{"formula": "orthorhombic LaInO3", "sg": "Pnma", "case": "Re substituting for In, 1 in 8", "xc": "DFT-PBEsol", "calculated maximum gap around the Fermi energy [eV]": 2.419, "calculated E_gap (HOMO-LUMO) [eV]": 0.090}
{"formula": "TiSnBa2O6", "sg": "Fm-3m", "case": "P dopant on an O site, 4.17% P doping", "xc": "PBE0-1/3", "remark": "doubtful: the run may have ended in a false, metastable or unconverged electronic or spin state", "calculated maximum gap around the Fermi energy [eV]": 2.201, "calculated E_gap (HOMO-LUMO) [eV]": 0.000}
{"formula": "CdCaI4", "sg": "C2/m", "xc": "HSE06+D3(BJ)", "calculated maximum gap around the Fermi energy [eV]": 3.326, "calculated E_gap (HOMO-LUMO) [eV]": 3.326}
{"formula": "UCaO4", "sg": "R-3m", "case": "neutral U vacancy, 24-atom cell", "xc": "DFT (r2SCAN)", "remark": "doubtful", "calculated maximum gap around the Fermi energy [eV]": 0.621}
{"formula": "chalcopyrite ZnSiP2", "sg": "I-42d", "case": "Pb substituting for Zn, 1 in 8", "xc": "DFT (r2SCAN)", "remark": "doubtful", "calculated maximum gap around the Fermi energy [eV]": 0.325, "lab value": "undoped ZnSiP2 (chalcopyrite, I-42d): band gap 2.07 eV"}
{"formula": "RbK3Na2As2", "sg": "P3m1", "case": "neutral Rb vacancy, 32-atom cell", "xc": "r²SCAN+D4", "calculated maximum gap around the Fermi energy [eV]": 0.571, "calculated E_gap (HOMO-LUMO) [eV]": 0.000}
{"formula": "Ba2RuH6", "sg": "Fm-3m", "case": "neutral O interstitial, 36-atom cell", "xc": "SCAN+rVV10", "calculated maximum gap around the Fermi energy [eV]": 2.261, "calculated E_gap (HOMO-LUMO) [eV]": 2.261}
{"formula": "Mg3Cd3SSe5", "sg": "Cm", "case": "Bi substituting for Mg (site 2 of 3), 1 in 9", "xc": "DD-RSH-CAM", "calculated maximum gap around the Fermi energy [eV]": 1.518, "calculated E_gap (HOMO-LUMO) [eV]": 1.340, "total spin moment per cell [Bohr magnetons]": 1, "largest single-site spin moment (m_max) [Bohr magnetons]": 0.363}
{"formula": "Hg3Cd2STe4", "sg": "Cm", "case": "neutral vacant Hg site (site 3 of 3), simulation box of 30 atoms", "xc": "hybrid DFT (HSE06)", "calculated maximum gap around the Fermi energy [eV]": 0.495, "calculated E_gap (HOMO-LUMO) [eV]": 0.000}
{"formula": "CoAuO2", "sg": "R-3m", "case": "neutral vacant O site, simulation box of 28 atoms", "xc": "GW (G₀W₀@r²SCAN)", "calculated maximum gap around the Fermi energy [eV]": 1.095, "calculated E_gap (HOMO-LUMO) [eV]": 1.095}
{"formula": "chalcopyrite InAgTe2", "xc": "TASK", "calculated maximum gap around the Fermi energy [eV]": 1.028, "calculated E_gap (HOMO-LUMO) [eV]": 1.028, "lab value": "band gap 0.97 eV (chalcopyrite, 300 K)"}
{"formula": "Y2BaO4", "sg": "Fd-3m", "case": "Ca dopant on a Ba site, 1 of 8 replaced", "xc": "hybrid DFT (HSE06)", "calculated maximum gap around the Fermi energy [eV]": 4.904, "calculated E_gap (HOMO-LUMO) [eV]": 4.904}
{"formula": "wurtzite-derived WZn3N4", "case": "P dopant on a N site (site 3 of 3), 6.25% P doping", "xc": "hybrid DFT (HSE06)", "calculated maximum gap around the Fermi energy [eV]": 3.217, "calculated E_gap (HOMO-LUMO) [eV]": 3.217, "lab value": "undoped WZn3N4 (Pmn21): band gap 4.0 eV (powder, diffuse reflectance)"}
{"formula": "Ga2TeS", "sg": "Cm", "xc": "HSE06+D3(BJ)", "calculated maximum gap around the Fermi energy [eV]": 1.877, "calculated E_gap (HOMO-LUMO) [eV]": 1.877}
{"formula": "Sn3Pb4Se2Te5", "sg": "Cm", "xc": "hybrid DFT (HSE06)", "calculated maximum gap around the Fermi energy [eV]": 0.453, "calculated E_gap (HOMO-LUMO) [eV]": 0.453}
{"formula": "Cd4MgSeTe4", "sg": "Cm", "case": "S dopant on a Te site (site 1 of 4), 1 of 12 replaced", "xc": "DFT-PBEsol", "calculated maximum gap around the Fermi energy [eV]": 0.853, "calculated E_gap (HOMO-LUMO) [eV]": 0.853}
{"formula": "GaInAs2", "sg": "Pmc21", "xc": "PBE0-1/3", "calculated maximum gap around the Fermi energy [eV]": 1.775, "calculated E_gap (HOMO-LUMO) [eV]": 1.775, "lab value": "Ga0.5In0.5As (alloy): band gap 0.8 eV (polycrystal, 100 K, direct, n = 5e16 to 2.5e18 cm-3, photoconductivity)"}
{"formula": "PtI3", "sg": "C2/c", "case": "Ir dopant on a Pt site (6-fold site), 1 of 8 replaced", "xc": "AM05", "calculated maximum gap around the Fermi energy [eV]": 0.353, "calculated E_gap (HOMO-LUMO) [eV]": 0.000}
{"formula": "Hf3ZrS4Se4", "sg": "P2/m", "case": "neutral Hf vacancy (site 2 of 3), 24-atom cell", "xc": "DD-r²SCANH", "calculated maximum gap around the Fermi energy [eV]": 1.638, "calculated E_gap (HOMO-LUMO) [eV]": 1.638}
{"formula": "Al5InPAs5", "sg": "P3m1", "case": "neutral interstitial As, simulation box of 48 atoms", "xc": "hybrid DFT (HSE06)", "calculated maximum gap around the Fermi energy [eV]": 0.264, "calculated E_gap (HOMO-LUMO) [eV]": 0.000}
{"formula": "double perovskite WCdBa2O6", "sg": "Fm-3m", "xc": "hybrid DFT (HSE06)", "calculated maximum gap around the Fermi energy [eV]": 4.368, "calculated E_gap (HOMO-LUMO) [eV]": 4.368}
{"formula": "KLaGeS4", "sg": "P21", "case": "neutral Ge vacancy, 28-atom cell", "xc": "LAK", "calculated maximum gap around the Fermi energy [eV]": 1.875, "calculated E_gap (HOMO-LUMO) [eV]": 1.875, "lab value": "undoped KLaGeS4 (P21): band gap 3.34 eV"}
{"formula": "Sr2GeS4", "sg": "P21/m", "case": "Pb dopant on a Sr site (site 2 of 2), 1 of 8 replaced", "xc": "hybrid DFT (HSE06)", "calculated maximum gap around the Fermi energy [eV]": 3.045, "calculated E_gap (HOMO-LUMO) [eV]": 3.045}
{"formula": "ilmenite-type MgSiO3", "case": "Pb dopant on a Mg site, 1 of 8 replaced", "xc": "hybrid DFT (HSE06)", "calculated maximum gap around the Fermi energy [eV]": 5.443, "calculated E_gap (HOMO-LUMO) [eV]": 5.443, "lab value": "undoped MgSiO3 (enstatite, Pbca): band gap 8.8 eV (300 K, normal-incidence specular reflectance)"}